DFT results

At the GGA-PBEsol level, the indium gallium nitride In₂GaN₃ in I4/mmm, No. 139 shows a theoretical bandgap energy of 0.23 eV.

According to HSE06, rutile MgF₂ in P4₂/mnm, No. 136 (-2% uniaxial deformation along [001]) has a theoretical bandgap energy of 9.43 eV. Experiment gives unstrained MgF2 (P42/mnm) a band gap of 12.2 eV.

According to GGA-PBEsol, Ag in Fm-3m, No. 225 ((001) plane strained biaxially by -3%, remaining dimensions unchanged) has a theoretical bandgap energy of 0.00 eV. In the lab, unstrained Ag (Fm-3m) shows a band gap of 0 eV (a metal, no gap).

According to GW (G0W0 from PBE), the magnesium oxide MgO in Fm-3m, No. 225 has a theoretical bandgap energy of 7.30 eV. Experiment gives it a band gap of 7.7 eV (direct, optical).

At the GLLB-SC level, the lithium sulfide Li₂S in Fm-3m, No. 225 (lattice parameters set to Li₂Se values) shows a theoretical bandgap energy of 6.26 eV.

According to HSE06@PBE, the rubidium lutetium sulfide RbLuS₂ in R-3m, No. 166 has a theoretical bandgap energy of 3.26 eV. In experiments on RbLuS2 (R-3m), the band gap is 4.0 eV (doped, band edge in photoluminescence excitation).

At the r²SCAN level, MgZnTe2 in P3m1 shows a theoretical bandgap energy of 1.83 eV.

According to GW (G0W0 from PBE), 3R-CuAlO₂ has a theoretical bandgap energy of 3.16 eV.

At the GGA-PBEsol level, Sr2CuO3 in Immm (on the lattice of Sr2PdO3) shows a theoretical bandgap energy of 0.00 eV. In experiments on unstrained Sr2CuO3 (single-chain cuprate, Immm), the band gap is 1.5 eV.

According to GGA-PBEsol, the Ag-Mo compound AgMo in Cmme, No. 67 has a theoretical bandgap energy of 0.00 eV.

According to HSE06@PBE, the calcium magnesium arsenide CaMg₂As₂ in P-3m1, No. 164 ((0001) plane strained biaxially by +1.5%, remaining dimensions unchanged) has a theoretical bandgap energy of 1.86 eV.

According to PBE0@PBE, zinc-blende GaP ((001) plane strained biaxially by -2.25%, remaining dimensions unchanged) has a theoretical bandgap energy of 2.70 eV. Experimentally, unstrained GaP (zincblende, F-43m) has a band gap of 2.25 eV (300 K).

At the HSE06@PBE level, the sodium lithium oxide Na₃Li₅O₄ in P-43m, No. 215 shows a theoretical bandgap energy of 5.03 eV.

At the GGA-PBEsol level, ScNi2Sn in Fm-3m (on the lattice of ScPd2Sn) shows a theoretical bandgap energy of 0.00 eV.

According to LDA, the K-Pt compound K₂Pt in Fm-3m, No. 225 has a theoretical bandgap energy of 1.53 eV.

At the GGA-PBEsol level, the strontium magnesium antimonide SrMg₂Sb₂ in C2/m, No. 12 shows a theoretical bandgap energy of 0.85 eV.

At the GGA-PBEsol level, the Ru-Al compound RuAl in Pm-3m, No. 221 (lattice parameters set to RuSi values) shows a theoretical bandgap energy of 0.00 eV. As measured, unstrained RuAl (Pm-3m) has a band gap of 0 eV (metallic, no gap).

At the HSE06 level, zinc-blende AlP in F-43m, No. 216 (pressure: 0.5 GPa) shows a theoretical bandgap energy of 2.36 eV. Experiment gives AlP (zincblende, F-43m) at ambient pressure a band gap of 2.43 eV (300 K, indirect).

According to GGA-PBEsol, w-AlN ((0001) plane strained biaxially by +4.5%, remaining dimensions unchanged) has a theoretical bandgap energy of 3.14 eV. Experimentally, unstrained AlN (wurtzite, P63mc) has a band gap of 6.2 eV (298 K).

According to GGA-PBE, elpasolite Cs2NaYBr6 in Fm-3m has a theoretical bandgap energy of 4.22 eV.

According to GGA-PBEsol, Ge2STe in R-3m (remark: doubtful: the gap is so narrow that the bands may be crossed or inverted) has a theoretical bandgap energy of 0.03 eV.

According to GW (G0W0 from PBE), NaCl-type KH has a theoretical bandgap energy of 6.11 eV.

At the GGA-PBE level, rock-salt CaSe in Fm-3m, No. 225 ((001) plane strained biaxially by -3%, remaining dimensions unchanged) shows a theoretical bandgap energy of 1.78 eV. In experiments on unstrained CaSe (Fm-3m), the band gap is 3.85 eV.

According to HSE06@PBE, beta-Li₃Sb ((001) biaxial strain, ε = -1.6%) has a theoretical bandgap energy of 1.14 eV. Experimentally, unstrained Li3Sb (β, Fm-3m) has a band gap of 1.25 eV.

At the PBE+D3(BJ) level, fluorite-type SrCl₂ shows a theoretical bandgap energy of 5.21 eV. Experiment gives it a band gap of 7.5 eV (Cl K and L2).

At the HSE03 level, the calcium magnesium antimonide CaMg₂Sb₂ in C2/m, No. 12 shows a theoretical bandgap energy of 1.15 eV.

According to HSE06, the gallium aluminum nitride Ga₂AlN₃ in I-4m2, No. 119 ((001) plane strained biaxially by +1%, remaining dimensions unchanged) has a theoretical bandgap energy of 3.62 eV. Experiment gives Ga2AlN3 (alloy, P63mc) a band gap of 4.09 eV (film, photoluminescence peak).

According to HSE06@PBE, the potassium selenide K₂Se in Fm-3m, No. 225 (lattice parameters set to K₂S values) has a theoretical bandgap energy of 3.32 eV.

According to GW (G0W0 from PBE), SiSn in P-6m2 (remark: doubtful: the step to a band edge, which was taken from another method's bands, may not hold here) has a theoretical bandgap energy of 0.49 eV.

According to r²SCAN, rhombohedral GeTe (pressure: 3 GPa) has a theoretical bandgap energy of 0.35 eV. As measured, GeTe (R3m) at ambient pressure has an optical gap of 0.8 eV (crystalline, approximate absorption edge, probably Burstein-shifted above the true gap).

At the WC level, marcasite-type FeSe₂ ((100) biaxial strain, ε = -1.2%) shows a theoretical bandgap energy of 0.29 eV. In experiments on unstrained FeSe2 (orthorhombic, Pnnm), the band gap is 1.0 eV.

According to LDA, the calcium lead fluoride CaPbF₆ in Fm-3m, No. 225 has a theoretical bandgap energy of 3.77 eV.